First-principles data

hybrid DFT (HSE06) gives carbon replacing oxygen in zircon-type yttrium vanadate (1/24 substitution) a theoretical widest band gap in the vicinity of the Fermi level of 2.684 eV, a theoretical energy gap between occupied and unoccupied states of 2.684 eV, a net spin magnetisation per cell of 2 μ_B and a largest local magnetic moment (spin contribution) of 0.912 μ_B. As measured, undoped YVO4 (zircon, I41/amd) has a band gap of 3.8 eV (single crystal, optical absorption and reflectance).
hybrid DFT (HSE06) gives Sn2Ge5Si5 [P-4m2] a theoretical widest band gap in the vicinity of the Fermi level of 0.801 eV and a theoretical energy gap between occupied and unoccupied states of 0.801 eV.
DFT (r2SCAN) gives a neutral missing bromine atom (site 1 of 3) in Br₃CuK₂ [Pnma] (48-atom simulation cell) a theoretical widest band gap in the vicinity of the Fermi level of 0.941 eV and a theoretical energy gap between occupied and unoccupied states of 0.750 eV.
r2SCAN+D3(BJ) gives S₇SeSn₂Zr₂ [Pm] a theoretical widest band gap in the vicinity of the Fermi level of 0.270 eV and a theoretical energy gap between occupied and unoccupied states of 0.270 eV.
r2SCAN+D3(BJ) gives a neutral Br vacancy (site 1 of 3) in NbTeBr3 [P2/c] (40-atom cell) a theoretical widest band gap in the vicinity of the Fermi level of 0.391 eV and a theoretical energy gap between occupied and unoccupied states of 0.391 eV.
DFT (r2SCAN) predicts that phenacite-type trigermanium tetranitride has a theoretical widest band gap in the vicinity of the Fermi level of 2.667 eV and a theoretical energy gap between occupied and unoccupied states of 2.667 eV.
optB88-vdW predicts that lanthanum zirconium oxide [Fd3̄m] has a theoretical widest band gap in the vicinity of the Fermi level of 4.009 eV and a theoretical energy gap between occupied and unoccupied states of 4.009 eV.
DD-RSH-CAM predicts that LiHZnCO₄ [Pmn2₁] has a theoretical widest band gap in the vicinity of the Fermi level of 9.010 eV and a theoretical energy gap between occupied and unoccupied states of 9.010 eV.
hybrid DFT (HSE06) gives F₃MgTl [Pm3̄m] a theoretical widest band gap in the vicinity of the Fermi level of 5.257 eV and a theoretical energy gap between occupied and unoccupied states of 5.257 eV.
DFT (r2SCAN) gives gallium replacing cadmium (site 2 of 5) in Cd₅S₈Zn₃ [P3m1] (1/15 substitution) a theoretical widest band gap in the vicinity of the Fermi level of 1.426 eV and a theoretical energy gap between occupied and unoccupied states of 0.000 eV.
DD-RSH-CAM gives NaAg2InCl6 [R3] a theoretical widest band gap in the vicinity of the Fermi level of 5.198 eV and a theoretical energy gap between occupied and unoccupied states of 5.198 eV.
DFT (LDA) predicts that iodine replacing sulfur (site 2 of 3) in monoclinic digallium trisulfide (1/18 substitution) has a theoretical widest band gap in the vicinity of the Fermi level of 1.211 eV and a theoretical energy gap between occupied and unoccupied states of 0.000 eV. Measurements on undoped Ga2S3 (Cc) find a band gap of 3.2 eV.
DFT (PBEsol) gives Pb₅SSe₂Te₂ [Cm] (remark: doubtful: the k-mesh, or the interpolation on it, may be too coarse) a theoretical widest band gap in the vicinity of the Fermi level of 0.594 eV and a theoretical energy gap between occupied and unoccupied states of 0.594 eV.
r2SCAN+D3(BJ) gives vanadium(IV) oxyfluoride [P2₁/c] a theoretical widest band gap in the vicinity of the Fermi level of 1.927 eV and a theoretical energy gap between occupied and unoccupied states of 0.874 eV.
hybrid DFT (HSE06) predicts that a neutral missing molybdenum atom in magnesium molybdate [Cmcm] (36-atom simulation cell) has a theoretical widest band gap in the vicinity of the Fermi level of 3.546 eV, a theoretical energy gap between occupied and unoccupied states of 3.546 eV, a net spin magnetisation per cell of 2 μ_B and a largest local magnetic moment (spin contribution) of 0.852 μ_B. In the lab, undoped MgMoO4 (C2/m) shows a band gap of 4.97 eV (single crystal, optical absorption edge).
DD-r2SCANH predicts that lacroixite (AlFNaO₄P) has a theoretical widest band gap in the vicinity of the Fermi level of 10.44 eV and a theoretical energy gap between occupied and unoccupied states of 10.44 eV.